Crystal, Space group, Case, Method, Result, experiment
TlInCd2F4Cl2, I4mm, external pressure of 4 GPa, DFT-r2SCAN, unit-cell parameter a 6.154 Å; c lattice constant 10.33 Å; calculated density 5.865 g/cm³; avg. NN distance r_NN 2.370 Å; minimum first-shell distance around Cd 2.200 Å; longest Cd–neighbour distance in the first coordination sphere 2.474 Å, -
BaCaAu2P2, C2/m, -, DFT-r2SCAN, unit-cell parameter a 7.523 Å; lattice constant b 4.343 Å; c lattice constant 8.496 Å; calculated density 7.578 g/cm³; avg. NN distance r_NN 2.760 Å; avg. distance from P to its 3 NNs 2.509 Å, -
LaPdP, P6_3/mmc, -, DFT-PBEsol, unit-cell parameter a 4.226 Å; c lattice constant 7.917 Å; calculated density 7.495 g/cm³; avg. NN distance r_NN 2.674 Å, "a = 4.269, c = 7.909 Å (Ni2In type)"
InAlN2, P3m1, external pressure of 7.5 GPa, DFT-r2SCAN, unit-cell parameter a 3.260 Å; c lattice constant 5.396 Å; calculated density 5.679 g/cm³; avg. NN distance r_NN 1.926 Å; minimum first-shell distance around Al 1.836 Å; longest Al–neighbour distance in the first coordination sphere 1.957 Å, -
HgPbS2, P-4m2, external pressure of 0.5 GPa, DFT-HSE06, unit-cell parameter a 4.384 Å; c lattice constant 6.308 Å; calculated density 6.463 g/cm³; avg. NN distance r_NN 2.643 Å; minimum first-shell distance around S 2.581 Å; longest S–neighbour distance in the first coordination sphere 2.832 Å, -
Ca4BiTe2Br, I4/mmm, external pressure of 0.5 GPa, DFT-HSE06, unit-cell parameter a 6.318 Å; c lattice constant 12.81 Å; calculated density 4.574 g/cm³; avg. NN distance r_NN 3.135 Å; minimum first-shell distance around Br 3.159 Å; longest Br–neighbour distance in the first coordination sphere 3.314 Å, -
chalcopyrite CdSnP2, I-42d, -, DFT-HSE06, unit-cell parameter a 5.933 Å; c lattice constant 11.59 Å; calculated density 4.772 g/cm³; avg. NN distance r_NN 2.534 Å; minimum first-shell distance around Sn 2.518 Å; longest Sn–neighbour distance in the first coordination sphere 2.518 Å, "a = 5.9, c = 11.52 Å, density = 4.86 g/cm³ (chalcopyrite, from lattice constants)"
YAgSe2, P-42_1m, -, DFT-r2SCAN, unit-cell parameter a 6.780 Å; c lattice constant 4.282 Å; calculated density 5.984 g/cm³; avg. NN distance r_NN 2.749 Å; avg. distance from Se to its 5 NNs 2.813 Å, "YAgSe2 (orthorhombic, AgErSe2 type, P212121): density = 5.79 g/cm³ (X-ray density)"